Formula	Space group	Case	Theory	Remark	Calculated band gap [eV]	observed
wurtzite ZnO	P63mc	+3% shear strain between [1-100] and [11-20]	DFT-HSE06	-	2.47	unstrained ZnO (P63mc): band gap = 3.24 eV (powder, diffuse reflectance)
V10CuAg	C2/m	-	DFT-HSE06	-	0.00	-
Au$_2$Al$_2$SeS$_3$	Cm	on the lattice of Au2Ga2SeS3	DFT-HSE06	-	3.05	-
Pt7Ga	Fm-3m	on the lattice of Rh7Ga	HSEsol	-	0.00	-
CsNaCdS$_2$	P3m1	-	WC	-	1.12	-
Rb2SeCl4Br2	I4/mmm	-	DFT-PBEsol	-	2.00	-
ordered Ga$_{0.5}$Al$_{0.5}$N	Pmmn	at 2 GPa	rMGGAC	doubtful: the run may have ended in a false, metastable or unconverged electronic or spin state	3.79	-
MoPd$_3$	Pmm2	-	DFT-HSE06	-	0.00	-
ordered SnS$_{1.5}$Se$_{0.5}$	P$\bar{1}$	+1.6% biaxial strain in the (100) plane, other dimensions held	HSE06+D3(BJ)	-	1.44	-
Ba$_2$BiInS$_5$	Cmc2$_1$	-	CAM-B3LYP	-	5.35	band gap = 1.55 eV
AuGaO$_2$	P6$_3$/mmc	-	HSE12s	-	1.34	-
Sr$_4$La$_2$AlInO$_2$	I4/mmm	-	DFT-HSE06	-	0.00	-